[PET-OMAD-S+D3(BJ) (machine-learned potential)] Ba3SrTa2O9 (P63/mmc): cell volume per atom = 16.0 Å³/atom [observed: volume 16.34 Å³/atom (diffraction)]
[PET-OMat-S (machine-learned potential)] CdZn2S3 (P3m1), uniaxial strain ε = -2.4% along [1-100]: cell volume per atom = 21.9 Å³/atom
[SevenNet-l3i5 (machine-learned potential)] ordered GeS0.25Te0.75 (Pm): cell volume per atom = 27.1 Å³/atom
[SevenNet-l3i5+D3(BJ) (machine-learned potential)] hafnium orthosilicate (HfSiO4) (Cmmm): cell volume per atom = 10.2 Å³/atom [observed: HfSiO4 (I41/amd): volume 10.73 Å³/atom (diffraction)]